Computed values

## NbS₂ (P3̄m1, trigonal)
rev-vdW-DF2 results
lowest optical phonon frequency at Γ (imaginary shown as negative): 219.1 cm⁻¹

## ordered Hf₀.₈Zr₀.₂N (R3̄m, rhombohedral)
PET-OMAD-S (machine-learned potential) results
lowest optical phonon frequency at Γ (imaginary shown as negative): 83.42 cm⁻¹

## InPS₄ (I4̄, tetragonal), -0.75% isotropic strain within the (100) plane
DFT (PBEsol) results
calculated band-gap energy: 2.2 eV
experiment: unstrained InPS4 (I-4): band gap 3.44 eV

## NbP (I4₁md, tetragonal), [110] axis strained uniaxially by +1.6%
DFT (r2SCAN) results
volume: 16 A^3/atom

## ordered AlIn₀.₅Ga₀.₅Se₃ (R3, rhombohedral), at 6 GPa
DFT (PBEsol) results
volume: 20 A^3/atom

## Ag5CuSn2 (Pmm2)
DFT (PBEsol) results
volume: 17 A^3/atom

## IrCu₃ (Fm3̄m, cubic)
DFT (PBE) results
formation enthalpy: 0.2 eV/atom

## CsMn₂P₂ (I4/mmm, tetragonal), -0.8% isotropic strain within the (001) plane
DFT (PBEsol) results
magnetic moment: 0.7 μB per atom

## ordered W₀.₅Mo₀.₅N (P6₃/mmc, hexagonal)
DFT (PBE) results
lattice constant a: 2.857 Å
length of lattice vector c: 11.54 Å
mass density: 12.54 g/cm3
⟨dNN⟩: 2.179 Å

## CdSn5O6 (Pmm2)
PBE+D3(BJ) results
formation enthalpy: -1.3 eV/atom

## BaSnS₃ (P3m1, trigonal)
optB88-vdW results
formation enthalpy: -1.0 eV/atom

## MoSSe (P3̄m1, trigonal), P3̄m1-ordered, unlike-pair fraction 10%
DFT-LDA results
remark: doubtful: it includes the strain energy of another functional's geometry
energy per atom referenced to the P6̄m2-ordered phase with 30% unlike pairs: -2.581 meV per atom

## Ba₂CuS₃ (P6̄, hexagonal)
DFT (PBEsol) results
density of electronic states g(E) within roughly 0.2 eV on either side of the Fermi level: 0.693 states/eV per atom
DOS spin polarization near EF: -33.76 %
largest atomic spin magnetic moment: 0.317 μ_B

## Zr₂CoNiIn (Cmmm, orthorhombic)
PET-OMat-S (machine-learned potential) results
remark: without LO-TO splitting
top zone-centre optical mode: 238 cm⁻¹

## Sc₃YN (Pm3̄m, cubic), using the Sc₃InN cell parameters
DFT (PBE) results
⟨dNN⟩: 2.422 Å
average distance from the Y site to its 12 nearest neighbors: 3.163 Å

## Mn (Im3̄m, cubic)
PET-OMat-S (machine-learned potential) results
remark: not the ground state
c11: 108.6 GPa
c12: 113.9 GPa
c44: 109.9 GPa